Simulation summary

According to MACE-MPA-0 (machine-learned potential), Li2MnNbO4 [Imma] (+1.5% biaxial strain in the (010) plane) has an energy relative to the unstrained cell of 2.700 meV/atom and a mean in-plane stress, positive in tension of 2.689 GPa.

At the MS2 level, tetragonal IrCoAl2 [I4/mmm] shows a volume of 12.4 Å³ per atom.

At the SCAN level, hexagonal Pd8In3Sn [P-6m2] (at p = 12 GPa) shows a calculated band gap of 0.00 eV.

At the GGA-PBEsol level, cubic Mn5Co3 [Im-3m] (remark: doubtful) shows an energy of formation of 0.03 eV per atom.

At the AM05 level, TaAg [P4/nmm] (on the lattice of ZrAg) shows a calculated band gap of 0.00 eV.

According to GGA-PBEsol, AgZn [Fd-3m] (on the lattice of AgCd) has a density of states within about 0.2 eV of the Fermi level of 0.281 states/eV per atom and a mean Fermi velocity of 13.08 10⁵ m/s.

According to SevenNet-l3i5 (machine-learned potential), ZrTiS4 [P-4m2] has a volume of 20.3 Å³ per atom.

According to GGA-PBEsol, orthorhombic NbMoO5 [Amm2] (uniaxial strain ε = -0.5% along [001]) has a density of states within about 0.2 eV of the Fermi level of 0.291 states/eV per atom, a spin polarisation near the Fermi level of 20.59 %, a largest spin moment on one atom of 0.461 μB, an energy relative to the unstrained cell of 0.304 meV/atom and a uniaxial stress, positive in tension of -0.845 GPa.

According to r²SCAN, monoclinic Mg2HgS2Se [Cm] (in the Cd2HgS2Se lattice) has a lowest optical phonon at the zone centre (negative if imaginary) of 40.93 cm⁻¹.

According to GGA-PBE, monoclinic MoTaAs3 [C2/m] (uniaxial strain ε = +1% along [100]) has a density of states within about 0.2 eV of the Fermi level of 0.439 states/eV per atom, an energy relative to the unstrained cell of 0.757 meV/atom and a uniaxial stress, positive in tension of 1.278 GPa.

According to LDA, monoclinic Cu2Al2SSe3 [C2] has a volume of 20.0 Å³ per atom.

According to r2SCAN+D3(BJ), monoclinic SnHfSSe3 [Pm] has a mean distance from the Hf site to its 6 nearest neighbours of 2.640 Å.

At the revPBE+D3(BJ) level, cubic mercury telluride [F-43m] shows a volume of 34.8 Å³ per atom. Experiment gives HgTe (F-43m) a volume of 33.85 Å³/atom (diffraction).

At the GGA-PBEsol level, Pd [Fm-3m] shows a volume of 14.5 Å³ per atom. Measurements on Pd (Fm-3m) find a volume of 14.75 Å³/atom (diffraction).

At the GGA-PBEsol level, CaF2-type nickel disilicide (-1.6% isotropic strain within the (110) plane) shows a density of states within about 0.2 eV of the Fermi level of 0.294 states/eV per atom, a mean Fermi velocity of 6.401 10⁵ m/s, an energy relative to the unstrained cell of 5.324 meV/atom and a mean in-plane stress, positive in tension of -4.179 GPa.

At the SevenNet-l3i5+D3(BJ) (machine-learned potential) level, KLaTi2O6 [Amm2] (remark: doubtful: the cell is unstable against strain in DFT) shows a bulk modulus of 155 GPa.

According to MACE-MPA-0 (machine-learned potential), monoclinic ScInSi2O7 [C2/c] has an energy of formation of -2.87 eV per atom.

At the SevenNet-l3i5 (machine-learned potential) level, tetragonal TaNiGa2 [I4/mmm] shows a volume of 15.2 Å³ per atom.

According to PET-OMat-S (machine-learned potential), BaLa3Sb3S [P-6m2] has a volume of 40.0 Å³ per atom.

According to LDA, rhombohedral ordered Si0.5Ge0.5 [R-3m] has a lattice constant a of 3.901 Å, a lattice constant c of 19.07 Å, a density of 3.993 g/cm³, a mean distance to the nearest neighbour of 2.360 Å, a shortest distance from Si to its first shell of neighbours of 2.332 Å and a longest distance from Si to its first shell of neighbours of 2.387 Å.

At the LDA level, cubic titanium monofluoride [F-43m] (at p = 10 GPa) shows a density of 4.508 g/cm³, a mean distance to the nearest neighbour of 2.000 Å and a shortest distance from Ti to another atom of 2.000 Å.

At the WC level, tetragonal ordered Hf0.5Zr0.5O2 [P-4m2] (uniaxial strain ε = +1.6% along [110]) (remark: doubtful) shows a hole mass (harmonic mean over directions) of 1.556 m_e.

According to PBE+U, orthorhombic Sr2FeF6 [Cmce] has a largest spin moment on one atom of 3.780 μB.

According to MACE-MPA-0 (machine-learned potential), orthorhombic Si5CGe4 [Imm2] ((001) plane strained biaxially by +1.5%, remaining dimensions unchanged) has an energy relative to the unstrained cell of 3.987 meV/atom and a mean in-plane stress, positive in tension of 2.133 GPa.